- Cd3Hg3S5Se (space group P3m1), -3% biaxial strain in the (0001) plane, other dimensions held: DFT-r2SCAN E_strain 21.27 meV per atom, average in-plane stress (σ_xx + σ_yy)/2 (tensile > 0) -4.372 GPa
- ordered Ga0.75Al0.25N (space group Pm): DFT-PBEsol calculated band gap 2.37 eV; vs experimental value: Ga0.75Al0.25N (alloy): optical gap = 4.2 eV (film, nanostructure, 10 K, approximate absorption edge, waveguide layer in GaN quantum dot heterostructure, photoluminescence excitation)
- CuIn (space group P4/mmm), started as P4/mmm: DFT-PBE formation energy from the elements 0.15 eV/atom
- HfMoC2 (space group P4/mmm): PET-MAD-S 1.6 (machine-learned potential) elastic tensor component C44 100.8 GPa, Poisson's ratio (Voigt–Reuss–Hill average) 0.286, longitudinal sound speed in the polycrystalline material 6.340 km/s, S-wave velocity of the polycrystalline material 3.471 km/s, θ_D from elastic constants 514.7 K
- iron(II) selenide, ultrathin sheet, +2% uniaxial strain along a shortest lattice vector: DFT-PBE (remark: doubtful) softest optical mode frequency at q = 0 (negative if unstable) 142.1 cm⁻¹
- ordered Cd0.5Zn0.5Cl2, ultrathin sheet, +2.4% biaxial strain in its plane: MACE-MPA-0 (machine-learned potential) (remark: without LO-TO splitting) ω_max(Γ) 222 cm⁻¹
- MgI2 (space group R-3m): vdW-DF softest optical mode frequency at q = 0 (negative if unstable) 61.94 cm⁻¹
- TaRe2 (space group I4/mmm): DFT-PBEsol mean atomic volume 15.5 Å³ per atom
- Mo6PtAl (space group Pm-3), -1% uniaxial strain along [001]: DFT-PBE (remark: doubtful) electronic DOS in a window of about ±0.2 eV centered on the Fermi energy 0.610 states/eV per atom
- CsCl-type rubidium iodide (space group Pm-3m), +2% biaxial strain in the (001) plane: DFT-PBE mean atomic volume 46.9 Å³ per atom; vs experimental value: unstrained RbI (Fm-3m): volume = 49.47 Å³/atom (diffraction)
- InGa3Se2S2 (space group P3m1), +2% uniaxial strain along [11-20], other dimensions held: DFT (LDA) electron band mass 0.11 m_0
- Ga2AlAs3 (space group P6_3mc): PBE+D3(BJ) electron band mass 0.05 m_0
- ordered Zr0.5Ti0.5Si (space group Pmn2_1), -4.5% biaxial strain in the (001) plane: PET-OMAD-S (machine-learned potential) mean atomic volume 14.9 Å³ per atom
- MnCoNi2 (space group Pmmm), -3% uniaxial strain along [001]: DFT-PBE mean atomic volume 11.1 Å³ per atom
- KZn4SbO3 (space group P-6m2): MACE-MPA-0 (machine-learned potential) (remark: without LO-TO splitting) ω_max(Γ) 539 cm⁻¹
- Co3Fe (space group Pm-3m): DFT-PBE a-axis lattice constant 3.542 angstrom, mass density 8.694 g/cc, mean nearest-neighbour distance 2.505 angstrom
- W2MoN3 (space group Imm2), Imm2 order with 42% unlike pairs: DFT-r2SCAN mass density 13.70 g/cc, mean nearest-neighbour distance 2.165 angstrom, a-axis lattice constant 2.858 angstrom, length of lattice vector b 17.29 angstrom, cell parameter along the c axis 4.963 angstrom
- ordered In0.5Ga0.5S, ultrathin sheet: DFT-PBEsol (remark: doubtful) ionization potential (IP) 6.55 eV
- gold: rSCAN compression modulus 156 GPa; vs experimental value: bulk modulus = 173.2 GPa (300 K)
- GeSn3Si2N8 (space group C2), +1.5% biaxial strain in the (001) plane: SevenNet-l3i5 (machine-learned potential) E_strain 5.019 meV per atom, average in-plane stress (σ_xx + σ_yy)/2 (tensile > 0) 4.130 GPa
- SrPbTi2O6 (space group P4/mmm), +2.25% biaxial strain in the (001) plane, other dimensions held: DFT-PBEsol (remark: without LO-TO splitting) ω_max(Γ) 708 cm⁻¹
- InGaAl2O6 (space group R3), +4.5% uniaxial strain along [1-100], other dimensions held: HSE06@PBE calculated minimum vertical band gap 4.219 eV
- cadmium telluride: WC compression modulus 42 GPa; vs experimental value: bulk modulus = 42.4 GPa
- ordered MoSe0.5Te1.5, ultrathin sheet, +0.5% uniaxial strain along a shortest lattice vector: WC (remark: doubtful) ionization potential (IP) 5.13 eV